Calculated properties

[PET-OMat-S (machine-learned potential)] orthorhombic HfTa2Si6 [C222], (001) facet, 6.6-Å-thick slab: specific surface energy = 1.92 J m-2
[MACE-MPA-0+D3(BJ) (machine-learned potential)] trigonal ordered In0.5Ga0.5Se0.75Te0.25 [P3m1], neutral In on the Te site (In_Te), pure-element reservoirs, 32-atom supercell: ΔEf = 1.17 eV
[r2SCAN] monoclinic ordered YSc0.5Ga0.5N2 [Cm], (010) facet, 6.5-Å-thick slab: computed Eg = 1.49 eV
[MACE-MPA-0 (machine-learned potential)] Fe3Co4Ni5 [Pmm2]: formation energy = -0.04 eV per atom
[rev-vdW-DF2] monoclinic Bi8O8TeSe3 [C2/m] (remark: doubtful: it includes the strain energy of another functional's geometry): formation energy referenced to the I4/mmm phases of Bi2O2Se and Bi2O2Te = 5.593 meV per atom
[revTPSS] cubic MgIr2Si [Fm-3m], neutral Si on the Ir site (Si_Ir), pure-element reservoirs, 32-atom supercell (remark: doubtful: it includes the strain energy of another functional's geometry): ΔEf = 2.36 eV
[rev-vdW-DF2] CdI2-type GeI2, nanosheet, N = 4 layers: cleavage energy Ecl = 0.22 J m-2
[PBEsol] cubic Pt3Au [Pm-3m], (111) facet, 11.6-Å-thick slab: computed Eg = 0.00 eV
[rev-vdW-DF2] trigonal H2CdO2 [P-3m1], nanosheet, N = 3 layers: vertical height h between the lowest and highest atoms = 13.43 Å, average spacing between neighboring layers = 4.629 Å
[r2SCAN] rhombohedral CoPt [R-3m], (11-20) facet, 8.0-Å-thick slab: electronic DOS in a window of about ±0.2 eV centered on the Fermi energy = 0.951 states/eV per atom, spin polarisation near the Fermi level = -71.07 %, max. atomic spin moment ms = 2.164 Bohr magnetons
[r2SCAN] tetragonal Hf3CN2 [I4/mmm], (110) facet, 6.9-Å-thick slab: vacuum work function = 2.51 eV
[PBE] Mg2CdZnO4 [P3m1], (11-20) surface, 8.4 Å film: ionisation energy = 5.68 eV
[PBEsol] β-BaZn2As2, (101) facet, 11.7-Å-thick slab: nearest-neighbor distance averaged over all atoms = 2.660 Å, slab thickness between the outermost nuclei = 10.66 Å, shortest nearest-neighbor distance = 2.408 Å
[PBEsol] rhombohedral AlBN2 [R3m]: a-axis length = 2.845 Å, unit-cell parameter c = 14.01 Å, D_calc = 3.336 g/cm³, nearest-neighbor distance averaged over all atoms = 1.641 Å, shortest nearest-neighbor distance = 1.518 Å
[r2SCAN] TaMn2 Laves phase, (10-10) facet, 4.1-Å-thick slab (remark: doubtful): electronic DOS in a window of about ±0.2 eV centered on the Fermi energy = 1.973 states/eV per atom
[HSE06] double perovskite Ba2ScTaO6 [Fm-3m]: computed Eg = 4.62 eV [expt.: band gap = 4.66 eV (powder, diffuse reflectance)]
[PBE] PdNiGe2 [P21/m], (010) surface, 3.6 Å film: nearest-neighbor distance averaged over all atoms = 2.379 Å, slab thickness between the outermost nuclei = 2.972 Å, shortest nearest-neighbor distance = 2.325 Å
[PET-OMAD-S+D3(BJ) (machine-learned potential)] InGaSSe [R3m]: formation energy = -0.52 eV per atom
[HSE06] trigonal ordered Sn0.75Ge0.25SSe [P-3m1], neutral vacant Sn site (Va_Sn) (next to 3 S and 3 Se), 36-atom simulation cell: computed largest energy gap near the Fermi level = 0.947 eV, computed highest occupied to lowest unoccupied eigenvalue gap = 0.947 eV
[PBE] rhombohedral Mo3C2P [R32], substitutional B on the C site (B_C), 1 out of 8: a-axis length = 5.281 Å, unit-cell parameter c = 8.884 Å, average nearest-neighbor distance at the 6-coordinate dopant site = 2.315 Å, ΔV_atom/V_atom = 0.544 %
[PBE] rhombohedral NaBiS2 [R-3m], (11-20) facet, 8.0-Å-thick slab: electron affinity χ = 2.90 eV
[MACE-MPA-0 (machine-learned potential)] tetragonal MgCrO4 [I4_1/amd], (110) facet, 7.0-Å-thick slab: specific surface energy = 0.56 J m-2
[LDA] Pb2ZrSnO6 [P4mm]: a-axis length = 5.749 Å, unit-cell parameter c = 4.155 Å, D_calc = 8.710 g/cm³, nearest-neighbor distance averaged over all atoms = 2.122 Å, mean Pb–neighbor distance (4 nearest neighbors) = 2.559 Å
[PBE+D3(BJ)] tetragonal In3P2As [I-4m2] (remark: doubtful: it includes the strain energy of another functional's geometry): formation energy = -0.18 eV per atom